Calculated properties

crystal & symmetry & case & theory & result & experiment \\
\hline
CsY₂CAs & P4mm, tetragonal & +1% equibiaxial strain in (001) & PBE & cell parameter a 4.844 Å; c 7.578 Å; ρ 3.713 g/cm3; mean nearest-neighbour distance 2.754 Å; shortest bond length from Cs to its first coordination sphere 3.444 Å; first-shell Cs bond distance (max.) 3.444 Å & - \\
Y2FeCo3B4 & C222 & +3.6% uniaxial strain along [001] & PBEsol & cell parameter a 4.993 Å; b-axis lattice constant 9.094 Å; c 5.197 Å; ρ 6.386 g/cm3; mean nearest-neighbour distance 2.160 Å; shortest bond length from B to its first coordination sphere 1.977 Å & - \\
Ti & P6/mmm, hexagonal & - & PBE & cell parameter a 4.580 Å; c 2.831 Å; ρ 4.636 g/cm3; mean nearest-neighbour distance 2.707 Å; shortest bond length from Ti to its first coordination sphere 2.644 Å; first-shell Ti bond distance (max.) 2.999 Å & a = 4.625, c = 2.813 Å (ω, hP2, metastable, decompressed); Ti (α, hcp, P63/mmc): density 4.51 g/cm³ (293 K) \\
ordered Cd₀.₂₅Zn₀.₇₅O & Cm, monoclinic & - & PBEsol & cell parameter a 22.24 Å; b-axis lattice constant 3.302 Å; c 5.796 Å; ρ 6.014 g/cm3; mean nearest-neighbour distance 1.993 Å; cell angle beta (conventional cell) 104.8 deg & - \\
Ba₃ZrTi₂O₉ & Cmm2, orthorhombic & - & PBEsol & cell parameter a 5.697 Å; b-axis lattice constant 17.10 Å; c 4.159 Å; ρ 6.091 g/cm3; mean nearest-neighbour distance 2.111 Å; shortest bond length from Ba to its first coordination sphere 2.774 Å & - \\
Pb6S5Se & C2/m & -1.5% biaxial strain in the (001) plane & r2SCAN & cell parameter a 18.25 Å; b-axis lattice constant 4.186 Å; c 8.584 Å; ρ 7.692 g/cm3; mean nearest-neighbour distance 2.951 Å; shortest bond length from Pb to its first coordination sphere 2.941 Å & - \\
B8 FeO & - & - & PBE & cell parameter a 2.850 Å; c 5.477 Å; ρ 6.193 g/cm3; mean nearest-neighbour distance 2.141 Å; shortest bond length from Fe to its first coordination sphere 2.141 Å; first-shell Fe bond distance (max.) 2.141 Å & FeO (rock-salt, Fm-3m): density 5.87 g/cm³ (298 K, wuestite Fe_xO, nominally FeO, X-ray density) \\
C54-TiSi₂ & - & under uniaxial strain of +1% in the [001] direction & PBE & cell parameter a 4.795 Å; b-axis lattice constant 8.264 Å; c 8.643 Å; ρ 4.036 g/cm3; mean nearest-neighbour distance 2.557 Å; shortest bond length from Si to its first coordination sphere 2.549 Å & TiSi2 (Fddd): a = 4.8, b = 8.27, c = 8.55 Å (quoted from Rosenkranz and Frommeyer, on the paper's own axes); unstrained TiSi2 (C54, Fddd): density 4.04 g/cm³ \\
WNbSe3Te & P3m1 & - & rev-vdW-DF2 & cell parameter a 3.436 Å; c 13.11 Å; ρ 7.945 g/cm3; mean nearest-neighbour distance 2.610 Å; shortest bond length from W to its first coordination sphere 2.559 Å; first-shell W bond distance (max.) 2.733 Å & - \\
ordered PtSi₀.₅Ge₀.₅ & Pmc2₁, orthorhombic & - & PBE & cell parameter a 3.684 Å; b-axis lattice constant 6.113 Å; c 5.742 Å; ρ 12.61 g/cm3; mean nearest-neighbour distance 2.457 Å; shortest bond length from Si to its first coordination sphere 2.415 Å & - \\
LiSbTe₂ & P3̄m1, trigonal & under uniaxial strain of -1% in the [0001] direction & PBEsol & cell parameter a 4.275 Å; c 6.899 Å; ρ 5.838 g/cm3; mean nearest-neighbour distance 2.984 Å; shortest bond length from Sb to its first coordination sphere 3.068 Å; first-shell Sb bond distance (max.) 3.068 Å & - \\
ordered Ge₁.₅Si₁.₅N₄ & C2, monoclinic & under uniaxial strain of -3% in the [001] direction & PBEsol & cell parameter a 9.314 Å; b-axis lattice constant 6.729 Å; c 6.405 Å; ρ 4.703 g/cm3; mean nearest-neighbour distance 1.763 Å; shortest bond length from N to its first coordination sphere 1.730 Å & - \\
TiMoCN & R3m, rhombohedral & - & PBE & cell parameter a 3.041 Å; c 15.09 Å; ρ 6.998 g/cm3; mean nearest-neighbour distance 2.128 Å & - \\
TaNb₆N₇ & R3̄, rhombohedral & - & r2SCAN & cell parameter a 8.325 Å; c 7.536 Å; ρ 9.213 g/cm3; mean nearest-neighbour distance 2.141 Å; shortest bond length from Ta to its first coordination sphere 2.118 Å; first-shell Ta bond distance (max.) 2.118 Å & - \\
SnSi₅C₆ & P3m1, trigonal & - & PBEsol & cell parameter a 3.160 Å; c 15.58 Å; ρ 4.083 g/cm3; mean nearest-neighbour distance 1.897 Å & - \\
ordered In₀.₈Ga₀.₂Sb & R3m, rhombohedral & under uniaxial strain of +0.5% in the [112̄0] direction & PBE & cell parameter a 4.636 Å; c 56.73 Å; ρ 5.351 g/cm3; mean nearest-neighbour distance 2.818 Å; shortest bond length from Ga to its first coordination sphere 2.703 Å; first-shell Ga bond distance (max.) 2.797 Å & - \\
Pb₃Zr₂TiO₉ & Amm2, orthorhombic & -0.5% equibiaxial strain in (001) & PBE & cell parameter a 4.072 Å; b-axis lattice constant 5.790 Å; c 18.01 Å; ρ 7.790 g/cm3; mean nearest-neighbour distance 2.062 Å; shortest bond length from Zr to its first coordination sphere 1.993 Å & - \\
TiCu₃O₄ & P2/m, monoclinic & 1.5 GPa & r2SCAN & cell parameter a 5.410 Å; b-axis lattice constant 2.950 Å; c 6.001 Å; ρ 5.530 g/cm3; mean nearest-neighbour distance 1.865 Å; shortest bond length from O to its first coordination sphere 1.791 Å & - \\
Fe₂CoNi & Cm, monoclinic & - & PBE & cell parameter a 8.394 Å; b-axis lattice constant 2.503 Å; c 4.377 Å; ρ 8.393 g/cm3; mean nearest-neighbour distance 2.481 Å; cell angle beta (conventional cell) 99.43 deg & - \\
SnGeCS & R3m, rhombohedral & - & PBEsol & cell parameter a 4.036 Å; c 16.07 Å; ρ 5.173 g/cm3; mean nearest-neighbour distance 2.197 Å; shortest bond length from C to its first coordination sphere 2.034 Å; first-shell C bond distance (max.) 2.034 Å & - \\
ordered MoSe₀.₇₅Te₁.₂₅ & Pm, monoclinic & -2% equibiaxial strain in (001) & PBE+D3(BJ) & cell parameter a 6.097 Å; b-axis lattice constant 3.307 Å; c 13.47 Å; ρ 7.742 g/cm3; mean nearest-neighbour distance 2.613 Å; shortest bond length from Te to its first coordination sphere 2.686 Å & - \\
Co₅Ni₂SiGe₃ & P6̄m2, hexagonal & 9 GPa & PBEsol & cell parameter a 3.837 Å; c 9.603 Å; ρ 8.925 g/cm3; mean nearest-neighbour distance 2.274 Å; shortest bond length from Si to its first coordination sphere 2.215 Å; first-shell Si bond distance (max.) 2.509 Å & - \\
NbZrCN & R3m & at 5 GPa & PBE & cell parameter a 3.193 Å; c 15.72 Å; ρ 7.544 g/cm3; mean nearest-neighbour distance 2.238 Å; shortest bond length from N to its first coordination sphere 2.263 Å; first-shell N bond distance (max.) 2.303 Å & - \\
AgCu₂Ti & F4̄3m, cubic & - & PBE & cell parameter a 6.163 Å; ρ 8.023 g/cm3; mean nearest-neighbour distance 2.669 Å & - \\
MnFeNi6 & P4/mmm & -0.75% biaxial strain in the (001) plane & PBE & cell parameter a 3.532 Å; c 7.167 Å; ρ 8.596 g/cm3; mean nearest-neighbour distance 2.496 Å; shortest bond length from Ni to its first coordination sphere 2.495 Å; first-shell Ni bond distance (max.) 2.537 Å & - \\
Sm₃Fe₂GeSi₂ & Cmcm, orthorhombic & - & PBE & cell parameter a 4.143 Å; b-axis lattice constant 10.91 Å; c 14.03 Å & - \\
DyMn₄Co₃O₁₂ & Im3̄, cubic & - & PBE+U & cell parameter a 7.427 Å & - \\
YPt2Ga2 & I4/mmm & -1.5% biaxial strain in the (110) plane & PBE & cell parameter a 4.180 Å; c 10.60 Å; ρ 11.10 g/cm3; mean nearest-neighbour distance 2.628 Å; shortest bond length from Y to its first coordination sphere 3.141 Å; first-shell Y bond distance (max.) 3.376 Å & - \\
KHg₂ & Imma, orthorhombic & under uniaxial strain of +1.2% in the [100] direction & PBE & cell parameter a 5.435 Å; b-axis lattice constant 8.167 Å; c 9.342 Å; ρ 7.053 g/cm3; mean nearest-neighbour distance 3.324 Å; shortest bond length from Hg to its first coordination sphere 3.154 Å & KHg2 (Imma): a = 5.16, b = 8.1, c = 8.77 Å (diffraction, on the paper's own axes); unstrained KHg2 (α, KHg2 type, orthorhombic, Imma): density 7.95 g/cm³ \\
CoAuGe₂ & Pmn2₁, orthorhombic & under uniaxial strain of -3% in the [100] direction & PBE & cell parameter a 3.531 Å; b-axis lattice constant 5.841 Å; c 6.195 Å; ρ 10.43 g/cm3; mean nearest-neighbour distance 2.445 Å; shortest bond length from Au to its first coordination sphere 2.491 Å & - \\
CuHg₃S₄ & Pmm2, orthorhombic & +1% equibiaxial strain in (010) & PBEsol & cell parameter a 4.017 Å; b-axis lattice constant 7.993 Å; c 5.750 Å; ρ 7.137 g/cm3; mean nearest-neighbour distance 2.400 Å; shortest bond length from S to its first coordination sphere 2.263 Å & - \\
Ga₅AlN₆ & Cm, monoclinic & +2.4% equibiaxial strain in (010) & PBEsol & cell parameter a 10.75 Å; b-axis lattice constant 3.129 Å; c 9.163 Å; ρ 5.474 g/cm3; mean nearest-neighbour distance 1.946 Å; shortest bond length from Al to its first coordination sphere 1.915 Å & - \\